DFT results

formula  symmetry  system  theory  remark  result  measured
Sc2ZnSiO6  P-6m2, No. 187  -  HSE  -  computed bandgap 1.97 eV  -
TiPt4Te6Se4  P3m1, No. 156  -  rev-vdW-DF2  -  formation energy from the elements -0.42 eV/atom  -
Lu2HfSiO7  Cm, No. 8  -  RPBE  -  formation energy from the elements -3.21 eV/atom  -
AgCuAs2S2  Pmn2_1, No. 31  -1.5% uniaxial strain along [100], other dimensions held  PBE+D3  -  computed bandgap 0.00 eV  -
cubic Rb2S  -  -  PET-OMat-S (machine-learned potential)  -  volume per atom 40.1 Å³ per atom  volume = 37.31 Å³/atom (diffraction)
ordered MoS1.75Se0.25  Cm, No. 8  -  PBE+D3(BJ)  -  formation energy from the elements -0.98 eV/atom  -
ordered CdSe0.25Te0.75  P3m1, No. 156  +2% biaxial strain in the (0001) plane  HSE06@PBE  -  computed smallest direct gap 1.042 eV  -
Bi-2212 (Bi2Sr2CaCu2O8)  I4/mmm, No. 139  at 3 GPa  PBE+D3(BJ)  -  ΔV/V -3.124 %  -
ordered In0.5Ga0.5Sb  P3m1, No. 156  -1% uniaxial strain along [11-20]  PET-OMAD-S (machine-learned potential)  -  lowest zone-center optical phonon frequency (negative if imaginary) 32.74 1/cm  -
B1 RbF  -  -3% biaxial strain in the (110) plane, other dimensions held  RPBE+D3  -  strain energy 8.964 meV/atom; mean in-plane normal stress in the tension-positive convention -1.710 GPa  -
HgTi3  Pm-3m, No. 221  -  PET-OMAD-S (machine-learned potential)  without LO-TO splitting  highest-frequency Γ mode without LO–TO splitting 245 1/cm  -
La2RuAlO6  R-3, No. 148  -1.5% uniaxial strain along [0001]  GGA-PBEsol  -  volume per atom 11.4 Å³ per atom  -
TbRe2Fe10  Immm  -  GGA-PBE  -  lattice constant a 4.687 angstrom; length of lattice vector b 8.454 angstrom; unit-cell parameter c 8.622 angstrom  -
WMoS2Se2  -  two-dimensional crystal, +1.5% biaxial strain in its plane  revTPSS  -  electron affinity χ 4.24 eV  -
PbSiCSn  P3m1, No. 156  -  vdW-DF2  -  volume per atom 24.3 Å³ per atom  -
ordered Sn0.75Ge0.25O2  I-42m, No. 121  -  GGA-PBE  -  volume per atom 11.3 Å³ per atom  -
MgSnN2  R3m, No. 160  -  GGA-PBEsol  -  volume per atom 14.1 Å³ per atom  -
MnFePt6  P4/mmm, No. 123  +1.6% biaxial strain in the (100) plane  GGA-PBEsol  -  average DOS within approximately ±0.2 eV of the Fermi level 0.852 states/eV per atom; spin polarization near the Fermi level 0.66 %; largest local spin magnetic moment μ_spin 3.764 μ_B; strain energy 6.876 meV/atom; mean in-plane normal stress in the tension-positive convention 4.548 GPa  -
Cs4As3Cl3  Cm, No. 8  -  GGA-PBEsol  -  volume per atom 40.3 Å³ per atom  -
Mn2FeTe3  R32  -2.25% biaxial strain in the (0001) plane, other dimensions held  GGA-PBE  -  net magnetic moment μ 1.50 μB/atom  -
ordered W0.5Mo0.5O3  P4mm, No. 99  -0.8% biaxial strain in the (001) plane  PET-OMat-S (machine-learned potential)  -  volume per atom 14.2 Å³ per atom  -
cubic antiperovskite Ca3SbN  -  -  PW91  -  computed smallest direct gap 0.447 eV  -
LiBiO3  R-3c, No. 167  -  GGA-PBE  -  lattice constant a 5.452 angstrom; unit-cell parameter c 14.45 angstrom; density 7.066 g/cm^3; average distance from each atom to its closest neighbor 1.967 angstrom  -
AuAlF4  Cmmm, No. 65  -  PBE+D4  -  conduction-band effective mass 0.80 m_e  -